Computed values

compound  symmetry  method  formation enthalpy [eV atom⁻¹]  lab value
Ca4SbBr5  I41/amd  r2SCAN+rVV10  -2.02  -
W15O37N3  C2/m  DFT (r2SCAN)  -2.11  -
LiTaO3 (lithium tantalate)  Pnma  r2SCANh  -2.85  LiTaO3 (rhombohedral, R3c): formation enthalpy -1416 kJ/mol (powder, 298 K, oxide melt solution calorimetry with thermochemical cycle)
NaGeTe2  P2/c  r2SCAN+rVV10  -0.49  -